At the r2SCAN meta-GGA level, Hf2BN in R3m shows a theoretical density of 12.79 g/cm3, an energy relative to the most stable decomposition products of 37 meV atom⁻¹, a cohesion energy of 7.30 eV per atom and a density of states at the Fermi energy of 0.39 per eV per atom. At the r2SCAN, of the electrons alone, at long wavelengths level, Na3LuF6 in Cm shows a n_max − n_min of 0.022 and an index of refraction (n) of 1.422. According to r2SCAN meta-GGA, YPd2Be2 in I4/mmm has an intrinsic resistivity at 300 K of 14.2 μΩ·cm. At the a learned potential, quasi-harmonic to first order, on a structure that the potential relaxed and DFT didn't level, Co3Ge7 in Im-3m shows an average linear thermal expansion coefficient at 300 K (machine-learning potential) of 13.6 ppm/°C, an average coefficient of linear thermal expansion between 300 and 1000 K from a machine-learned interatomic potential of 14.3 ppm/°C, a thermodynamic Grüneisen parameter at 300 K computed with a machine-learned interatomic potential of 1.95, a constant-volume temperature derivative of pressure at 300 K from a machine-learned force field of 5.17 MPa/K, an axial thermal expansivity along a at T = 300 K using a machine-learned force field of 13.6 ppm/°C and a linear thermal expansivity parallel to b at T = 300 K (machine-learned force field) of 13.6 ppm/°C. According to vdW-DF3-opt2, LiBrO3·H2O in P1 has an E_f of -0.82 eV per atom. At the DFT (PBEsol) level, In(SH)S in Pmn21 shows a volume of 18.1 A^3/atom. At the r2SCAN+rVV10 level, Hf2ZrZnN in Cmcm shows a net spin moment of 0.00 μ_B/atom. According to r2SCAN meta-GGA, Cs2ZrCl6 in Fm-3m has a volume of 32.2 A^3/atom. Experimentally, it has a volume of 31.50 Å³/atom (diffraction). At the r2SCAN meta-GGA level, TiVSi4 in F222 shows a net spin moment of 0.00 μ_B/atom. According to PBEsol, harmonic, KTlBr2 in P4/mmm (element: Tl) has a lowest Γ-point optical phonon frequency (PBEsol, negative if imaginary) of 15 1/cm, a PBEsol wavenumber of the highest mode at q = 0 with no LO-TO correction of 106 1/cm, a PBEsol-calculated frequency of the lowest-lying cell-doubling phonon (negative for an unstable mode) of 13 1/cm, a PBEsol minimum phonon frequency ω_min (negative if imaginary, otherwise set to 0) of 0 1/cm, an upper edge of the PBEsol phonon spectrum of 137 1/cm and an average phonon frequency (PBEsol) of 69 1/cm. According to r2SCAN meta-GGA, CaMnO3 in R-3c has a theoretical density of 4.63 g/cm3 and a cohesion energy of 5.38 eV per atom. At the HSE06 hybrid DFT level, rock-salt SnTe in Fm-3m shows a calculated min. direct gap of 0.17 eV. Experimentally, SnTe (Fm-3m) has a band gap of 0.3 eV (rock-salt, 0 K, direct).